Q: What does PBE+U give for TlV3O2F6 (P21/c)?
A: The largest atomic spin magnetic moment is 1.950 Bohr magnetons.

Task: estimate the DFT (LDA) result for CsMnBi (P4/nmm).
Answer: largest atomic spin magnetic moment 4.067 Bohr magnetons
In experiments on it, the ordered moment is 4.33 μB (powder, for Mn, 8.5 K, neutron diffraction).

Q: What does PBE+U give for K3YMn2O6 (Pnnm)?
A: The largest atomic spin magnetic moment is 3.690 Bohr magnetons.

Task: estimate the HSEsol result for barium iron niobate (P4/mmm) (remark: not the ground state).
Answer: largest atomic spin magnetic moment 4.206 Bohr magnetons

Q: What does DFT (LDA) give for NbW2ReS8 (P3m1) (remark: doubtful)?
A: The largest atomic spin magnetic moment is 0.000 Bohr magnetons.

Task: estimate the PBE+U result for CdFeZnF6 (Cc).
Answer: largest atomic spin magnetic moment 3.780 Bohr magnetons

Q: What does PBE+U give for Na3Fe2ZnF9 (P4/mmm)?
A: The largest atomic spin magnetic moment is 3.780 Bohr magnetons.

Task: estimate the DFT-r2SCAN result for Ba2NiGaF9 (P21).
Answer: largest atomic spin magnetic moment 1.750 Bohr magnetons

Task: estimate the DFT (LDA) result for Pb2CoZnSe4 (P4/mmm) (remark: doubtful).
Answer: largest atomic spin magnetic moment 1.362 Bohr magnetons

Q: What does DFT-HSE06 give for HfCrN2 (P-3m1)?
A: The largest atomic spin magnetic moment is 2.514 Bohr magnetons.

Q: What does DFT-PBEsol give for MnCdTe2 (R3m) (at 2 GPa) (remark: not the ground state)?
A: The largest atomic spin magnetic moment is 4.225 Bohr magnetons.

Task: estimate the DFT-PBE result for ZrCoGa4 (Cmcm).
Answer: largest atomic spin magnetic moment 0.000 Bohr magnetons

Q: What does DFT-r2SCAN give for Sb2FeAlO6 (C2/m) (remark: doubtful)?
A: The largest atomic spin magnetic moment is 2.345 Bohr magnetons.

Q: What does DFT-HSE06 give for Ba2MnVO6 (Pmm2)?
A: The largest atomic spin magnetic moment is 3.255 Bohr magnetons.

Q: What does DFT-r2SCAN give for Mn3P2O8 (P21/c)?
A: The largest atomic spin magnetic moment is 4.590 Bohr magnetons.

Task: estimate the DFT-PBE result for Rh2Co2Pb5 (Fmmm).
Answer: largest atomic spin magnetic moment 0.000 Bohr magnetons

Task: estimate the DFT-PBE result for Na5CoSO2 (P4/mmm) (biaxially strained by -1.5% in the (001) plane).
Answer: largest atomic spin magnetic moment 1.760 Bohr magnetons, strain energy 2.084 meV/atom and average in-plane normal stress (+ tensile, − compressive) -1.100 GPa

Task: estimate the DFT-r2SCAN result for iron arsenide (Pnma) (at the lattice parameters of FeP).
Answer: largest atomic spin magnetic moment 0.978 Bohr magnetons
Measurements on unstrained FeAs (orthorhombic MnP-type, Pnma) find an ordered moment of 0.5 μB (powder, for Fe, 12 K, neutron diffraction).

Task: estimate the HSEsol result for VSn2S5Se (P3m1) (remark: doubtful: the cells may be in different spin or electronic states, so their differences needn't come from the stated change).
Answer: largest atomic spin magnetic moment 1.611 Bohr magnetons

Task: estimate the mBJ result for sodium ferrate(V) (Pmn21) (biaxially strained by +0.8% in the (001) plane).
Answer: largest atomic spin magnetic moment 1.751 Bohr magnetons

Q: What does PBE+U give for Rb3NiCrO4 (Cmcm)?
A: The largest atomic spin magnetic moment is 2.880 Bohr magnetons.

Task: estimate the DFT-r2SCAN result for yttrium chromite (R-3c).
Answer: largest atomic spin magnetic moment 2.758 Bohr magnetons
As measured, YCrO3 (orthorhombic perovskite, Pnma) has an ordered moment of 3 μB (for Cr, neutron diffraction).

Task: estimate the HSEsol result for Sn2FeNbO6 (P4/mmm).
Answer: largest atomic spin magnetic moment 4.233 Bohr magnetons

Q: What does DFT-HSE06 give for a freestanding sheet of iron(II) chromate (+3% in-plane uniaxial strain perpendicular to the shortest lattice vector)?
A: The largest atomic spin magnetic moment is 2.107 Bohr magnetons.